Computed values

* monoclinic KCdFBrCl (Pm), Pm order with 43% unlike pairs: r2SCAN unit-cell parameter a 7.461 Å, unit cell dimension b 4.048 Å, length of lattice vector c 9.766 Å, ρ$_{calc}$ 3.488 g/cm3, mean nearest-neighbor separation 2.457 Å
* monoclinic KBrCl$_6$ (C2/m): r2SCAN unit-cell parameter a 7.882 Å, unit cell dimension b 12.06 Å, length of lattice vector c 5.558 Å, ρ$_{calc}$ 2.182 g/cm3, mean nearest-neighbor separation 2.302 Å, conventional unit cell angle β 107.1 degrees
* trigonal TiNb$_3$S$_8$ (P$\bar{3}$m1), -3% biaxial strain in the (0001) plane: r2SCAN+D3(BJ) unit-cell parameter a 6.541 Å, length of lattice vector c 5.920 Å, ρ$_{calc}$ 4.414 g/cm3, mean nearest-neighbor separation 2.423 Å, shortest Ti–X distance (X in the first shell) 2.406 Å, distance from Ti to its farthest first-shell neighbor 2.406 Å
* tetragonal BaMnNiP$_2$ (I$\bar{4}$m2): r2SCAN unit-cell parameter a 3.770 Å, length of lattice vector c 12.71 Å, ρ$_{calc}$ 5.754 g/cm3, mean nearest-neighbor separation 2.444 Å, shortest Ba–X distance (X in the first shell) 3.333 Å, distance from Ba to its farthest first-shell neighbor 3.770 Å
* orthorhombic TiNbMo$_5$ (Fmm2), -1% uniaxial strain along [010]: r2SCAN unit-cell parameter a 3.176 Å, unit cell dimension b 4.476 Å, length of lattice vector c 31.59 Å, ρ$_{calc}$ 9.180 g/cm3, mean nearest-neighbor separation 2.722 Å, shortest Ti–X distance (X in the first shell) 2.735 Å
* U2N2Te (P-3m1): PBEsol unit-cell parameter a 3.831 Å, length of lattice vector c 7.202 Å, average distance from the Te site to its 6 nearest neighbors 3.140 Å
* cubic AuSbAs (P2$_1$3), at 2 GPa: r2SCAN unit-cell parameter a 6.447 Å, ρ$_{calc}$ 9.759 g/cm3, mean nearest-neighbor separation 2.636 Å, shortest Au–X distance (X in the first shell) 2.625 Å, distance from Au to its farthest first-shell neighbor 2.749 Å, ΔV/V$_0$ -2.064 %
* BaGe7P12 (R-3): r2SCAN unit-cell parameter a 12.72 Å, length of lattice vector c 9.338 Å, ρ$_{calc}$ 3.874 g/cm3, mean nearest-neighbor separation 2.306 Å, shortest Ge–X distance (X in the first shell) 2.296 Å, distance from Ge to its farthest first-shell neighbor 2.559 Å [lab value: a = 12.631 Å (powder X-ray diffraction)]
* tetragonal PtTi$_4$Al$_5$ (P4/m), +1.2% uniaxial strain along [001]: r2SCAN unit-cell parameter a 7.172 Å, length of lattice vector c 3.069 Å, ρ$_{calc}$ 5.486 g/cm3, mean nearest-neighbor separation 2.679 Å, shortest Pt–X distance (X in the first shell) 2.586 Å, distance from Pt to its farthest first-shell neighbor 2.586 Å
* orthorhombic Y$_4$Co$_3$Zn (Pmm2), +0.5% biaxial strain in the (010) plane: PBEsol unit-cell parameter a 3.984 Å, unit cell dimension b 3.945 Å, length of lattice vector c 10.31 Å, ρ$_{calc}$ 6.127 g/cm3, mean nearest-neighbor separation 2.593 Å, shortest Y–X distance (X in the first shell) 2.778 Å
* rhombohedral Sn$_2$C$_3$ (R3m), at 2 GPa: r2SCAN unit-cell parameter a 3.131 Å, length of lattice vector c 50.00 Å, ρ$_{calc}$ 6.420 g/cm3, mean nearest-neighbor separation 1.916 Å, average distance from the Sn site to the atoms in its nearest-neighbour shell 2.113 Å
* CClF3 (Cmc21), at 4 GPa: HSE06+D3 unit-cell parameter a 6.603 Å, unit cell dimension b 9.003 Å, length of lattice vector c 4.395 Å, ρ$_{calc}$ 2.656 g/cm3, mean nearest-neighbor separation 1.409 Å, shortest F–X distance (X in the first shell) 1.331 Å
* tetragonal Sc$_2$SSe$_2$ (I4$_1$md), at 2 GPa: HSE06 unit-cell parameter a 7.283 Å, length of lattice vector c 11.81 Å, ρ$_{calc}$ 2.968 g/cm3, mean nearest-neighbor separation 2.449 Å, average distance from the Sc site to its 4 nearest neighbors 2.525 Å
* hexagonal HfNbGe$_2$ (P$\bar{6}$m2), at 5 GPa: PBEsol unit-cell parameter a 3.885 Å, length of lattice vector c 5.481 Å, ρ$_{calc}$ 9.659 g/cm3, mean nearest-neighbor separation 2.614 Å, average distance from the Hf site to its 6 nearest neighbors 2.658 Å
* trirutile MgBi$_2$O$_6$, +1.5% uniaxial strain along [110]: r2SCAN unit-cell parameter a 4.888 Å, length of lattice vector c 9.724 Å, ρ$_{calc}$ 7.694 g/cm3, mean nearest-neighbor separation 2.091 Å, shortest O–X distance (X in the first shell) 2.074 Å, distance from O to its farthest first-shell neighbor 2.136 Å [lab value: unstrained MgBi2O6 (P42/mnm): a = 4.826, c = 9.719 Å (powder)]
* monoclinic Co$_2$Pt$_2$Ni$_3$ (C2/m): PBEsol unit-cell parameter a 8.106 Å, unit cell dimension b 3.594 Å, length of lattice vector c 5.772 Å, ρ$_{calc}$ 13.67 g/cm3, mean nearest-neighbor separation 2.523 Å, conventional unit cell angle β 98.68 degrees
* trigonal MgAl$_2$ZrO$_6$ (P$\bar{3}$m1): r2SCAN unit-cell parameter a 3.286 Å, length of lattice vector c 11.29 Å, ρ$_{calc}$ 4.177 g/cm3, mean nearest-neighbor separation 1.896 Å
* orthorhombic SiCoGe (Pnma): r2SCAN unit-cell parameter a 7.042 Å, unit cell dimension b 3.774 Å, length of lattice vector c 6.321 Å, ρ$_{calc}$ 6.312 g/cm3, mean nearest-neighbor separation 2.307 Å
* VWRu2Ni4Si10 (C2): r2SCAN unit-cell parameter a 5.523 Å, unit cell dimension b 16.50 Å, length of lattice vector c 5.521 Å, ρ$_{calc}$ 6.288 g/cm3, mean nearest-neighbor separation 2.352 Å, conventional unit cell angle β 90.64 degrees
* monoclinic Ba$_4$PbSeI$_2$ (P2/m): r2SCAN unit-cell parameter a 8.521 Å, unit cell dimension b 5.005 Å, length of lattice vector c 8.838 Å, ρ$_{calc}$ 5.085 g/cm3, mean nearest-neighbor separation 3.449 Å, conventional unit cell angle β 109.3 degrees
* rhombohedral BiSnPS$_6$ (R3), +1.5% biaxial strain in the (0001) plane: r2SCAN+D3(BJ) unit-cell parameter a 6.345 Å, length of lattice vector c 17.09 Å, ρ$_{calc}$ 4.606 g/cm3, mean nearest-neighbor separation 2.357 Å, shortest S–X distance (X in the first shell) 2.244 Å, distance from S to its farthest first-shell neighbor 2.286 Å
* hexagonal Hf$_2$S (P6$_3$/mmc), -2.4% uniaxial strain along [1-100]: r2SCAN unit-cell parameter a 3.328 Å, length of lattice vector c 11.80 Å, ρ$_{calc}$ 11.23 g/cm3, mean nearest-neighbor separation 2.613 Å, shortest S–X distance (X in the first shell) 2.613 Å, distance from S to its farthest first-shell neighbor 2.629 Å [lab value: unstrained Hf2S (P63/mmc): a = 3.37, c = 11.79 Å (X-ray diffraction), density = 11 g/cm³ (x-ray)]
* orthorhombic TaGe$_2$ (Pnma), +1.5% uniaxial strain along [100]: r2SCAN unit-cell parameter a 6.581 Å, unit cell dimension b 3.467 Å, length of lattice vector c 8.922 Å, ρ$_{calc}$ 10.64 g/cm3, mean nearest-neighbor separation 2.637 Å, shortest Ta–X distance (X in the first shell) 2.656 Å [lab value: unstrained TaGe2 (CrSi2 type, P6222): density = 11.28 g/cm³ (pycnometric)]
* Rb2Na2Pb4SbAs3 (Cm), +1% biaxial strain in the (001) plane: HSE06 unit-cell parameter a 25.80 Å, unit cell dimension b 4.400 Å, length of lattice vector c 7.502 Å, ρ$_{calc}$ 5.683 g/cm3, mean nearest-neighbor separation 2.963 Å, shortest Pb–X distance (X in the first shell) 2.800 Å